{"compound": "rhombohedral sodium gadolinium sulfide (NaGdS2)", "space_group": "R-3m", "observed": "saturation moment per atom = 1.8 μB (powder, 0.5 K, SQUID magnetometry)", "method": "r2SCAN", "net spin moment [μ_B/atom]": 0.00}